Calculated properties

Within PBE+D3, 2H-CuInO2 (space group P63/mmc) (-2% biaxial strain in the (0001) plane) is found to have an average volume per atom of 13.7 A^3/atom. Measurements on unstrained CuInO2 (R-3m) find a volume of 13.60 Å³/atom (diffraction).